Calculated properties

yttrium selenide fluoride (P4/nmm, #129)
functional: r2SCAN
V/N: 17.7 Å³ per atom
lab value: YSeF (Pnma): volume 21.28 Å³/atom (diffraction)

Li2Al5H (R-3m)
functional: r2SCAN
electrical resistivity of a square nanowire 8 nm wide at room temperature (r2SCAN): 12.7 micro-ohm cm

Pb5O3(CO3)2 (P2_1/c, #14)
functional: r2SCAN+rVV10
net spin moment: 0.00 Bohr magnetons per atom

Pt3In4 (P4/mmm, #123)
functional: r2SCAN
width of the photon-energy interval showing hyperbolic behaviour: 0.00 eV
C*_ab: 7
lightness L*: 78
a* (redness/greenness): 2
b* component in CIE L*a*b* color space: 6
minimum plasma energy over polarizations: 6.46 eV

MoBeB (P6_3/mmc, #194)
functional: r2SCAN
electrical resistivity at 300 K: 10.1 micro-ohm cm

Zn2Ga5Al (Pm)
functional: r2SCAN+rVV10
ΔE_f: 0.06 eV per atom

La3TlN (Pm-3m, #221), temperature: 1200
functional: PET-MAD, by classical dynamics at 300 K
linear CTE at room temperature (MD, universal potential): 13.1 ppm/°C

ReSiN2 (R-3m)
functional: r2SCAN
V/N: 10.9 Å³ per atom

Li2CaPd2 (I4/mmm)
functional: PBEsol
ΔE_f: -0.36 eV per atom

LaCoIn5 (P4/mmm, #123)
functional: anisotropic Eliashberg theory in PBEsol
superconducting critical temperature T_c (anisotropic Migdal–Eliashberg): 0.0 K

Li5CrF7 (P1)
functional: r2SCAN+U
ΔE_f: -3.02 eV per atom

arsenopyrite-type FeAsTe
functional: r2SCAN
ΔE_f: 0.00 eV per atom

UB2O6 (C2/c)
functional: r2SCAN+rVV10
density ρ: 5.27 g cm⁻³
energy above the lowest-energy combination of other phases: -12 meV per atom
energy of cohesion: 6.85 eV per atom
lab value: density 5.1 g/cm³ (calculated from X-ray cell, X-ray diffraction)

HfZr2I2Br4 (Cm, #8)
functional: rev-vdW-DF2
ΔE_f: -1.14 eV per atom

Zn4PTe2I (I-4, #82)
functional: HSE06
calculated VBM–CBM gap: 2.48 eV

titanium diboride (I4_1/amd, #141)
functional: r2SCAN
density ρ: 4.55 g cm⁻³
energy of cohesion: 6.78 eV per atom
DOS at the Fermi level: 0.048 per eV per atom
lab value: TiB2 (P6/mmm): cohesive energy 445 kcal/mol (derived from formation enthalpy at 298 K); TiB2 (hexagonal, P6/mmm): density 4520 kg/m³, or 4.52 g/cm³

FeNiP4 (Pc, #7)
functional: r2SCAN
density ρ: 5.00 g cm⁻³
energy of cohesion: 4.22 eV per atom

Na2Sr2PbO5 (C2/m, #12)
functional: r2SCAN
V/N: 15.0 Å³ per atom

BaY2Si3O10 (P21/m)
functional: r2SCAN
net spin moment: 0.00 Bohr magnetons per atom

Mg3NiAl3Si2 (P-62m, #189)
functional: r2SCAN
V/N: 16.4 Å³ per atom

Rb2Li12S7 (P-6, #174)
functional: r2SCAN+rVV10
V/N: 16.6 Å³ per atom

Tl3BO3 (P63/m)
functional: HSE06
calculated min. direct gap: 2.21 eV

KAg3O2 (Ima2, #46), temperature: 300
functional: Boltzmann equation in PET-MAD, on a structure that the potential relaxed and DFT didn't
average lattice thermal conductivity at room temperature from the Boltzmann transport equation with a machine-learned potential: 1.60 W/(m K)
lattice thermal conductivity (LTC) along the highest-LTC direction, MLFF-based BTE, 300 K: 2.10 W/(m K)
smallest principal value of the MLIP-based BTE lattice thermal conductivity tensor at room temperature: 0.98 W/(m K)
ratio of κ_L along the most conductive direction to that along the least conductive at room temperature (Boltzmann transport, ML interatomic potential): 2.15
average isotopically pure lattice thermal conductivity at room temperature (BTE, machine-learning potential): 1.61 W/(m K)
mean frequency-normalised phonon linewidth at room temperature from MLIP-based Boltzmann transport: 2.8 %

Cs2NbO3F (Cm)
functional: r2SCAN+rVV10
ΔE_f: -2.81 eV per atom

CdZrN2 (P3m1, #156)
functional: r2SCAN+D4
ΔE_f: -0.98 eV per atom

alpha-bismuth fluoride
functional: r2SCAN
electron density-of-states effective mass: 1.97 m_e
electron effective mass in the lightest direction: 0.58 m_e
electron effective mass in the heaviest direction: 0.58 m_e
CB to CB+1 separation ΔE at the CBM k-point: 2.61 eV
m*_DOS,h: 6.80 m_e
effective hole mass m_h* along the direction of smallest mass: 2.07 m_e

SrGaSiH (P3m1, #156)
functional: r2SCAN+rVV10
V/N: 18.5 Å³ per atom
lab value: volume 19.00 Å³/atom (diffraction)

CaIn2Te (I4/mmm, #139)
functional: PBEsol
V/N: 27.7 Å³ per atom

PdSe (P42/m)
functional: r2SCAN
V/N: 20.1 Å³ per atom
lab value: PdSe (P42/mbc): volume 19.50 Å³/atom (153 K, diffraction)

BaSiH6 (R-3m, #166)
functional: r2SCAN+rVV10
ΔE_f: -0.32 eV per atom

Nd3Th2C4 (Immm, #71)
functional: r2SCAN
remark: 4f moments left out
net spin moment: 0.10 Bohr magnetons per atom

Cu4TiTe4 (P-43m, #215)
functional: r2SCAN
V/N: 23.8 Å³ per atom